compound & space group & system & lab value & theory & result \\
\hline
TiTaCN & P4/mmm, No. 123 & - & - & MACE-MPA-0 (machine-learned potential) & Voigt–Reuss–Hill shear modulus 177.5 GPa; Young's modulus E in the Hill approximation 446.9 GPa; single-crystal elastic constant C11 566.8 GPa; single-crystal elastic constant C12 250.1 GPa; single-crystal elastic constant C13 131.6 GPa; single-crystal elastic constant C33 622.2 GPa \\
monoclinic ZrO$_{2}$ & - & at 12 gigapascals & ZrO2 (P21/c): a = 5.151, b = 5.212, c = 5.317 Å (high-resolution neutron powder diffraction, on the paper's own axes); ZrO2 (α, P21/c) at ambient pressure: density 5.68 g/cm³ & GGA-PBEsol & lattice parameter a 4.964 Å; unit-cell edge length b 5.209 Å; length of lattice vector c 5.028 Å; D$_{calc}$ 6.343 g/cm³; mean nearest-neighbour (NN) spacing 2.041 Å; shortest bond length from O to its first coordination sphere 2.013 Å \\
B2 MgLa & - & - & - & GGA-PBEsol & density of states N(E) averaged over approximately E$_{F}$ ± 0.2 eV 0.989 states/eV per atom; mean carrier speed at the Fermi energy 3.722 10⁵ m/s; polarization-averaged intraband plasma energy 3.825 eV; direction-averaged ρλ 14.32 10⁻¹⁶ Ω m² \\
A15 V$_{3}$Sn & - & - & - & GGA-PBEsol & density of states N(E) averaged over approximately E$_{F}$ ± 0.2 eV 1.450 states/eV per atom; Voigt–Reuss–Hill shear modulus 9.68 GPa; Young's modulus E in the Hill approximation 28.53 GPa; single-crystal elastic constant C11 217.6 GPa; single-crystal elastic constant C12 160.3 GPa; single-crystal elastic constant C44 3.70 GPa \\